Calculated properties

## B20 FeGe (P213)
r2SCAN0 results
remark: in its own antiferromagnetic order
total magnetic moment per atom: 0.0 μ_B/atom
experimental value: saturation moment per atom 0.5 μB (cubic B20)

## HfMo2 (Fd-3m)
vdW-DF2 results
total magnetic moment per atom: 0.0 μ_B/atom